First-principles data

r2SCAN+U gives LiCoSO3F3 (P-1) a cell volume per atom of 14.1 Å³/atom.
r²SCAN gives Ho3AlS6 (R3) a cell volume per atom of 22.7 Å³/atom.
r2SCAN+rVV10 predicts that Cu2GeTeI2 (P3m1) has a cell volume per atom of 27.9 Å³/atom.
r²SCAN predicts that K3CuC4 (Ibam, orthorhombic) has a cell volume per atom of 23.7 Å³/atom.
r²SCAN predicts that RhIn6 (Pmn21, orthorhombic) has a cell volume per atom of 24.2 Å³/atom.
r²SCAN predicts that Li2Ba2MnO4F3 (P-421m, tetragonal) has a cell volume per atom of 15.0 Å³/atom.
r²SCAN predicts that MgAu2Sn3Bi3 (R3m, rhombohedral) has a cell volume per atom of 29.1 Å³/atom.
r²SCAN predicts that Sc2Al (P-62m, hexagonal) has a cell volume per atom of 21.8 Å³/atom.
r2SCAN+rVV10 gives KTl2CuO2 (Pnnm, orthorhombic) a cell volume per atom of 21.9 Å³/atom.
r2SCAN+rVV10 gives ordered Ba0.5Sr0.5I2 (Pm, monoclinic) a cell volume per atom of 39.2 Å³/atom.
r²SCAN gives HfNbGe (I4/mmm, tetragonal) a cell volume per atom of 18.2 Å³/atom.
Experiment gives KOsF6 (R-3) a volume of 15.14 Å³/atom (diffraction). r2SCAN+rVV10 predicts that KOsF6 (R-3, rhombohedral) has a cell volume per atom of 13.9 Å³/atom.